## KLiSn4Cl10 (space group I422), at 1.5 GPa
r²SCAN results
remark: doubtful: the result may have an error that comes from the set-up or the analysis
CBM effective mass: 0.51 m₀

## Pb2CdSnSe4 (space group P3m1)
GGA-PBEsol results
CBM effective mass: 0.38 m₀

## Mn3Pd7 (space group C2/m), in the ferromagnetic phase
BEEF-vdW results
calculated band-gap energy: 0.00 eV

## Zr2CuAu3 (space group P4mm)
r²SCAN results
mean density of states in a window of roughly ±0.2 eV centred on E_F: 0.524 states/eV per atom

## BiSbSe2Te (space group P3m1)
HSE12 results
calculated smallest direct gap: 0.961 eV
measured: BiSbSe2Te (alloy, R-3m): band gap = 0.16 eV (300 K, onset of infrared transmittance)

## ScTi5N6 (space group C2/m)
r²SCAN results
lattice parameter a: 5.242 angstrom
unit cell dimension b: 9.076 angstrom
cell length c: 5.242 angstrom
theoretical density: 5.203 g/cm3
average nearest-neighbor distance: 2.116 angstrom
lattice parameter β (conventional cell): 109.5 °

## In4GaAs5 (space group R-3m)
r²SCAN results
V/N: 22.2 A^3/atom

## Cs2AuBi (space group Cmcm)
HSE results
calculated smallest direct gap: 1.530 eV

## CuMo8 (space group I4/mmm)
MS0 results
V/N: 15.2 A^3/atom

## LaCrC2 (space group Amm2)
GGA-PBEsol results
mean density of states in a window of roughly ±0.2 eV centred on E_F: 0.385 states/eV per atom
mean Fermi speed: 2.354 10⁵ m/s
spin polarization around the Fermi energy: 5.66 %
G_VRH: 72.07 GPa
E_VRH: 185.0 GPa
maximum atom-resolved spin moment: 1.436 Bohr magnetons

## NiB2SiO6 (space group R-3)
RPA@r2SCAN results
E_f: -2.41 eV/atom

## MoRu2Ni (space group P4/mmm), +1.6% [100] uniaxial strain
r²SCAN results
calculated band-gap energy: 0.00 eV